Calculated properties

formula, symmetry, system, functional, remark, result, measured
MnO2, P42nm, -, r2SCAN+rVV10, -, largest single-site spin moment (m_max) 2.719 Bohr magnetons, MnO2 (P42/mnm): ordered moment 2.34 μB (for Mn)
thortveitite (scandium disilicate), -, -, GGA-PBEsol, -, formation enthalpy -3.2 eV per atom, -
ordered Mg0.375Zn0.625O, Pm, +2% isotropic strain within the (001) plane, GGA-PBE, -, unit-cell edge length a 5.694 Å; unit cell dimension b 6.711 Å; c lattice constant 5.446 Å; crystal density 4.211 g cm⁻³; mean nearest-neighbour distance 1.982 Å; distance from magnesium to the closest atom in its first coordination shell 1.976 Å, -
FeAsS, P21/c, +4.5% shear strain between [100] and [010], WC, doubtful, electron band mass 0.82 mₑ, -
MgSiO3, C2/m, -3% biaxial strain in the (100) plane, GGA-PBEsol, -, calculated band gap 5.1 eV, "unstrained MgSiO3 (enstatite, Pbca): band gap 8.8 eV (300 K, normal-incidence specular reflectance)"
wurtzite H4NF, -, -, revPBE+D3(BJ), -, C33 38.99 GPa; C44 4.08 GPa; ν_H 0.429; longitudinal sound speed in the polycrystalline material 6.262 km s⁻¹; polycrystalline transverse sound velocity 2.210 km s⁻¹; θ_D from the mean sound velocity 344.6 K, -
Ni4Co4CN, P4/mmm, -, GGA-PBEsol, doubtful, largest single-site spin moment (m_max) 1.976 Bohr magnetons, -
AgMnAs, P4/nmm, -, PET-OMat-S (machine-learned potential), -, C11 71.15 GPa; C12 76.16 GPa; C13 69.35 GPa; C33 91.05 GPa; C44 0.80 GPa, -
fcc elemental silver, -, -, GFN1-xTB (tight binding), -, Hill shear modulus 23.69 GPa; E_VRH 66.43 GPa; C11 133.2 GPa; C12 103.4 GPa; C44 32.29 GPa; ν_H 0.402, "shear modulus 30.3 GPa (fcc), Young's modulus 75.8 GPa (fcc), C11 120 GPa (fcc, single crystal, 298 K), C12 89.7 GPa (fcc, single crystal, 298 K), C44 46 GPa (single crystal, 300 K), Poisson's ratio 0.367 (fcc)"
Pb2SnTiO6, Amm2, -, GGA-PBE, without LO-TO splitting, highest Γ-point phonon frequency 674 cm^-1, -
SrMn2SbBi, P3m1, -, r²SCAN, doubtful, mean density of states in a window of roughly ±0.2 eV centred on E_F 0.110 states/eV per atom, -
Hg3S2Se, P3m1, pressure: 3 GPa, Stillinger-Weber (force field), -, atomic volume 25 Å3/atom, -
InGa5Se4S2, Cm, -, PBE+D3(BJ), -, directionally averaged hole effective mass (harmonic mean) 0.252 mₑ, -
WSTe, P-6m2, pressure: 3 GPa, PBE+D3(BJ), doubtful: the gap is so narrow that the bands may be crossed or inverted, calculated band gap 0.1 eV, -
BiMn2SbO6, R3, "+2.25% biaxial strain in (0001), no Poisson relaxation", PBE+U, -, net magnetization 0.8 μ_B/atom, -
PdRuCo8, P2/m, -3% isotropic strain within the (010) plane, MACE-MPA-0 (machine-learned potential), -, atomic volume 11 Å3/atom, -